Simulation summary

1. MgZnO2 (space group P4/mmm): PET-OMAD-S (machine-learned potential) V/N 9.5 Å^3/atom
2. YAg4Zn2 (space group I4/mmm): PBEsol DOS within ~0.4 eV of EF 0.424 states/eV per atom, G_Hill 25.68 GPa, modulus of elasticity (Hill average) 71.07 GPa, C11 130.1 GPa, C12 104.1 GPa, C13 65.01 GPa
3. Ge2Sc2Se5 (space group R3m): rVV10 formation energy -1.02 eV atom⁻¹
4. Ta3W2Ru (space group P4/mmm): SevenNet-l3i5 (machine-learned potential) (remark: without LO-TO splitting) highest phonon wavenumber at q = 0 (without LO–TO splitting) 151 1/cm
5. CaMg2PdPt (space group Cmcm): HSE06 (remark: doubtful) DOS within ~0.2 eV of EF 0.269 states/eV per atom
6. Mg2Cd3ZnTe6 (space group C222): PBEsol formation energy -0.53 eV atom⁻¹
7. Zn7Se6Te (space group R3m): r2SCAN electron effective mass 0.12 m_e
8. 2H-InAs, biaxial ε∥ = -4.5%, (0001) plane: r2SCAN (remark: without LO-TO splitting) highest phonon wavenumber at q = 0 (without LO–TO splitting) 229 1/cm; vs expt.: InAs (P63mc): highest zone-centre phonon 217.2 cm⁻¹ (nanostructure, 78 K, Raman scattering)
9. InGaAlAs3 (space group Pmm2): PBEsol V/N 24.4 Å^3/atom
10. Ga2Te3 (space group Imm2): PET-OMAD-S (machine-learned potential) V/N 30.4 Å^3/atom
11. Nb (space group Fddd): LDA V/N 17.4 Å^3/atom; vs expt.: Nb (Im-3m): volume 18.56 Å³/atom (diffraction)
12. BeMgZn2Te4 (space group P-42m): PBEsol static dielectric constant ε0 10.1
13. ZnCdInPN4 (space group Pc): HISS theoretical VBM–CBM gap 2.80 eV
14. ordered In0.5Al0.5Se (space group Cc): PBEsol (remark: doubtful) average high-frequency dielectric constant 10.97, isotropically averaged refractive index n(λ → ∞) 3.312
15. Ag2HgGeTe4 (space group I-4), biaxial ε∥ = -1.5%, (001) plane: r2SCAN V/N 32.0 Å^3/atom
16. MgPb3Sn2Te6 (space group C2/m), pressurized to 4 GPa: PET-OMAD-S (machine-learned potential) V/N 28.9 Å^3/atom
17. Sc4CS3 (space group I4/mmm): r2SCAN+SOC theoretical VBM–CBM gap 0.00 eV
18. KSc2F7 (space group Cmmm): HSE06 theoretical minimum vertical band gap 8.367 eV
19. Ba4Hf3O10 (space group I4/mmm), pressurized to 8 GPa: r2SCAN (remark: without LO-TO splitting) highest phonon wavenumber at q = 0 (without LO–TO splitting) 761 1/cm
20. AuBiO4 (space group I-4): PBEsol (remark: doubtful: the gap is so narrow that the bands may be crossed or inverted) theoretical minimum vertical band gap 0.707 eV
21. Nb6SnIr (space group Pm-3): SCAN DOS within ~0.4 eV of EF 0.955 states/eV per atom
22. TiSnS2Te2 (space group P3m1): rVV10 lowest Γ-point phonon frequency excluding acoustic modes (imaginary reported as negative) 16.45 1/cm
23. CdFe2SiP (space group I4mm): HSE06 (remark: without LO-TO splitting) highest phonon wavenumber at q = 0 (without LO–TO splitting) 445 1/cm
24. SrCa2Bi2 (space group P-3m1): r2SCAN direction-averaged hole mass mh (harmonic mean) 0.343 m_e
25. Sc3Rb2CuO6 (space group C2/m): r2SCAN (remark: doubtful: the cell and its end members may not have kept one structure) E_mix (ref. ScCuO2 and ScRbO2, both R-3m) 142.6 meV/atom
26. rock-salt PbTe, +3.6% uniaxial deformation along [111], cell otherwise fixed: SevenNet-0 (machine-learned potential) lowest Γ-point phonon frequency excluding acoustic modes (imaginary reported as negative) 30.71 1/cm
27. Al3BN2P2 (space group P-4m2), biaxial ε∥ = +2.4%, (001) plane: r2SCAN V/N 13.2 Å^3/atom
28. PbCdSnSe3 (space group P3m1), lattice fixed to that of PbCdSnS3: PBEsol lowest Γ-point phonon frequency excluding acoustic modes (imaginary reported as negative) 69.83 1/cm
29. Al2GaSbAs2 (space group P1): HSE06 maximum zone-centre vibrational frequency of the computational cell 356.8 1/cm, E_mix (ref. Al2GaSb3 and Al2GaAs3, both R3) 19.10 meV/atom
30. BaSrPb2Br8 (space group P-1): LDA direction-averaged hole mass mh (harmonic mean) 0.943 m_e, G_Hill 8.34 GPa, modulus of elasticity (Hill average) 22.24 GPa, maximum zone-centre vibrational frequency of the computational cell 164.4 1/cm, polycrystalline Poisson's ratio ν (Hill average) 0.333
31. MgAg2SnTe4 (space group I-4): WC lowest Γ-point phonon frequency excluding acoustic modes (imaginary reported as negative) 24.55 1/cm
32. chalcopyrite CuGaS2 (space group I-42d), -3% uniaxial strain along [110], other dimensions held: PBEsol theoretical VBM–CBM gap 0.96 eV; vs expt.: unstrained CuGaS2 (chalcopyrite, I-42d): band gap 2.5 eV (298 K)